PET-OMAD-S (machine-learned potential) gives PbZnO₃ (R32) an average volume per atom of 12.4 Å³/atom.
SevenNet-0 (machine-learned potential) gives scheelite-type scandium vanadate an average volume per atom of 10.8 Å³/atom. In experiments on ScVO4 (I41/amd), the volume is 11.79 Å³/atom (296 K, diffraction).
PBEsol predicts that Al₂GaScN₄ (P3m1) ([0001] axis strained uniaxially by -1%) has an average volume per atom of 11.5 Å³/atom.
PBEsol gives ordered Ge₀.₅Si₁.₅C₃ (Cm) (10 GPa) an average volume per atom of 9.3 Å³/atom.
r2SCAN gives Ca₂RbCsSb₂ (P4mm) an average volume per atom of 42.5 Å³/atom.
r²SCAN+rVV10 predicts that Pb₅SnTe₆ (P3̄1m) has an average volume per atom of 34.3 Å³/atom.
MS1 predicts that Pd₂AuAgSr₂Si₄ (C222) has an average volume per atom of 19.1 Å³/atom.
MACE-MPA-0 (machine-learned potential) predicts that Zn₂HgCdS₄ (R3m) ([112̄0] axis strained uniaxially by -4.5%) has an average volume per atom of 22.9 Å³/atom.
PET-OMat-S (machine-learned potential) gives CuNiTe (F4̄3m) an average volume per atom of 16.9 Å³/atom.
r2SCAN gives SnHgSr (P6₃mc) ([0001] axis strained uniaxially by +2%) an average volume per atom of 29.6 Å³/atom.
PBEsol predicts that MgRhZn (Amm2) has an average volume per atom of 14.4 Å³/atom.
PBEsol predicts that ordered Mg₀.₇₅Cd₀.₂₅Te (P4̄3m) has an average volume per atom of 33.6 Å³/atom.